Computed values

| Formula | Symmetry | Case | Method | Result | measured |
|---|---|---|---|---|---|
| Rh2SrP2 | I4/mmm, No. 139 | - | DFT (PBE) | theoretical density 6.33 g/cm3; energy relative to the most stable decomposition products 44 meV/atom; cohesive energy 4.96 eV/atom; total DOS at the Fermi energy 0.63 per eV per atom | - |
| Al4Gd | Imma, No. 74 | - | r2SCAN meta-GGA | ΔHf -0.4 eV/atom | - |
| PtK2S2 | Immm, No. 71 | - | r2SCAN meta-GGA | calculated Eg 1.5 eV | - |
| (110)-oriented AlGaTeSe surface | Fmmm, No. 69 | - | r2SCAN+D4 | γ_surf 0.2 J/m^2 | - |
| Ag2ZnBr4 | Fd-3m | - | DFT (PBEsol) | volume per atom 25 A^3/atom | - |
| AlTlSe2 | I4/mcm, No. 140 | - | HSE06 hybrid DFT | ΔHf -0.9 eV/atom | - |
| CsAlS2 | C2/c | - | r2SCAN meta-GGA | magnetic moment per atom 0.0 μB/atom | - |
| As incorporated into GaN | - | - | VASP (HSE06 on PBE+U geometries) | defect level above the VBM 0.5868 eV; capture barrier for holes 0.0719 eV; log10(h⁺ capture coeff.) -6.92 cm³/s | - |
| Ag3NbS4 | P-43m | - | r2SCAN meta-GGA | ΔHf -0.6 eV/atom | - |
| Hf2CN | P4/mmm | - | r2SCAN meta-GGA | magnetic moment per atom 0.0 μB/atom | - |
| 3R-WS2 | R3m | (0001) surface | band alignment in G0W0 (on r2SCAN's bands) | E_vac − E_VBM (G0W0, lowest-energy surface) 5.80 eV; G0W0 electron affinity 4.20 eV | WS2 (R3m): ionisation energy = 5.74 eV (film, 1 layer) |
| Si: the Si(001) surface with 1 F, 1 Si and 1 H added, structure 9815a5 | - | - | Our DFT code (PBEsol) | total energy change from the initial state -0.29 eV | - |
| MnTlSbO6 | P312, No. 149 | - | r2SCAN+U | magnetic moment per atom 0.0 μB/atom | - |
| crystal of SnS grown at anion share 1 and a temperature of 480 °C, with sodium doping of 10^18.75 per cm³ | - | - | HSE (33% exact exchange) | acceptor depth 0.00140 eV | - |
| GaScBa2O5 | P6_3/mmc, No. 194 | - | r2SCAN meta-GGA | magnetic moment per atom 0.0 μB/atom | - |
| K4FeCrO8 | P21/m | - | r2SCAN meta-GGA | highest magnetic moment on any atom 1.28 Bohr magnetons; magnetisation μ0M 0.00 T; energy by which FM order is favored over the best competing order -1 meV per magnetic atom | - |
| Mo(100)\|CaO\|MnO\|MgO at +1% strain | - | - | VASP (PBE+U) | surface work function 2.77 eV; ordering energy E_ord 31.3 meV; film force per unit width -1.58 N/m; ideal work of separation 1.72 J/m^2 | - |
| Sn3Sb2Se6 | Pnma, No. 62 | - | r2SCAN meta-GGA | volume per atom 29 A^3/atom | - |
| HfO2: polar orthorhombic HfO2 with 2 La and 2 H added, and 2 Hf and 1 O removed, in charge state −2, structure ce5ac7 | - | - | r2SCAN meta-GGA | total energy change from the initial state -1.14 eV | - |
| O-doped Ir Σ5(310) GB (2 dopant atoms) | - | - | Our DFT code (PBE) | GB energy -0.818 J/m^2; E_seg -1.75 eV per solute; eGB 1.12 Å | - |
| crystal of germanium grown at 750 °C with gallium impurities at a density of 10^20.3 cm⁻³ | - | - | VASP (PBEsol with hybrid band edges) | log₁₀(p/cm⁻³) 20.30; acceptor depth 0.00817 eV | - |
| BaThAu4 | P6/mmm | (10-12) surface | r2SCAN+rVV10 | work function Φ 3.3 eV | - |
| CdTe: CdTe with 1 In and 1 P added, and 1 Cd and 2 Te removed, in charge state −2, structure bced7d | - | - | Our DFT code (PBEsol) | total energy change from the initial state 0.12 eV | - |
| AlBe3ScC3 | R3m, No. 160 | - | r2SCAN meta-GGA | theoretical density 3.10 g/cm3; energy relative to the most stable decomposition products 45 meV/atom; cohesive energy 5.64 eV/atom | - |